DFT results

Task: estimate the r2SCAN meta-GGA result for PtCuAl2 (P4/mmm).
Answer: lowest optical phonon at the zone centre (negative if imaginary) 96.75 cm⁻¹

Task: estimate the rigid-ion Morse (force field) result for h-MgO (No. 194).
Answer: volume 11 Å³/atom
In experiments on MgO (Fm-3m), the volume is 9.44 Å³/atom (diffraction).

Q: What does GFN1-xTB (tight binding) give for monoclinic Al8As7Sb (No. 6) ([010] axis strained by +2.4%, remaining dimensions unchanged)?
A: The energy relative to the unstrained cell is 3.954 meV/atom and the uniaxial stress, positive in tension is 2.313 GPa.

Q: What does DFT (PBE) give for V3WO8 (P2/m)?
A: The density of states within about 0.4 eV of the Fermi level is 0.434 states/eV per atom, the spin polarisation near the Fermi level is 79.65 % and the largest spin moment on one atom is 1.599 μB.